Computed values

Sr-hardystonite (strontium zinc silicate)
functional: r2SCAN+U ΔSCF, scaled to measurement
estimated position of the lowest-energy 4f–5d absorption of trivalent cerium: 3.71 eV

strontium hydride chloride (space group P4/nmm, no. 129)
functional: PBEsol ΔSCF, scaled to measurement
estimated position of the lowest-energy 4f–5d absorption of trivalent cerium: 3.59 eV

Ba5Si8O21 (space group C2/c)
functional: PBEsol ΔSCF, scaled to measurement
estimated position of the lowest-energy 4f–5d absorption of trivalent cerium: 3.96 eV

yavapaiite-type BaHf(PO4)2
functional: r2SCAN+U ΔSCF, scaled to measurement
estimated position of the lowest-energy 4f–5d absorption of trivalent cerium: 4.21 eV